Simulation summary

Q: What does SG4 give for InAgMg<sub>2</sub>Se<sub>4</sub> [Cm]?
A: The volume per atom is 27 Å³ per atom.

Task: estimate the DFT-PBEsol result for RuZr<sub>2</sub>Si<sub>2</sub> [Immm] (+1% [001] uniaxial strain).
Answer: volume per atom 17 Å³ per atom

Q: What does DFT-HSE06 give for Ta5Pb [Cmmm]?
A: The volume per atom is 19 Å³ per atom.

Task: estimate the DFT-PBEsol result for In<sub>3</sub>ZnPTe<sub>4</sub> [P1].
Answer: volume per atom 31 Å³ per atom

Q: What does DFT-r2SCAN give for Mg2CdHgSe4 [Pm] (+0.5% biaxial strain in the (100) plane)?
A: The volume per atom is 29 Å³ per atom.

Q: What does SevenNet-l3i5 (machine-learned potential) give for TiZr<sub>3</sub>N [Pm-3m]?
A: The volume per atom is 19 Å³ per atom.

Task: estimate the DFT-PBEsol result for GaPtCa<sub>2</sub>O<sub>6</sub> [R-3].
Answer: volume per atom 11 Å³ per atom

Task: estimate the WC result for Bi<sub>2</sub>Te<sub>3</sub> [P2<sub>1</sub>/m].
Answer: volume per atom 35 Å³ per atom
As measured, Bi2Te3 (R-3m) has a volume of 33.87 Å³/atom (diffraction).

Q: What does PET-OMat-S (machine-learned potential) give for RuCuAl2 [Fm-3m]?
A: The volume per atom is 13 Å³ per atom.

Task: estimate the r2SCAN+D4 result for AlCuSeTe [I2<sub>1</sub>2<sub>1</sub>2<sub>1</sub>].
Answer: volume per atom 24 Å³ per atom

Task: estimate the PBEsol+D3 result for Heusler InAg<sub>2</sub>Ce.
Answer: volume per atom 21 Å³ per atom
When InAg2Ce (Fm-3m) is measured, the volume is 22.45 Å³/atom (diffraction).

Q: What does DFT-r2SCAN give for ordered CsMg<sub>0.5</sub>Cd<sub>0.5</sub>Br<sub>3</sub> [Fm-3m]?
A: The volume per atom is 33 Å³ per atom.

Task: estimate the DFT-HSE06 result for CdAg<sub>2</sub>SiS<sub>3</sub>Te [Cm].
Answer: volume per atom 25 Å³ per atom

Q: What does DFT-PBEsol give for ordered Na<sub>0.5</sub>Cs<sub>0.5</sub>SrCl<sub>3</sub> [R3]?
A: The volume per atom is 32 Å³ per atom.

Task: estimate the DFT-HSE06 result for RhPtFeGe [F-43m] (remark: doubtful).
Answer: volume per atom 14 Å³ per atom

Task: estimate the DFT-HSE06 result for Si<sub>2</sub>CGe [Pmm2] (-2.25% [010] uniaxial strain).
Answer: volume per atom 15 Å³ per atom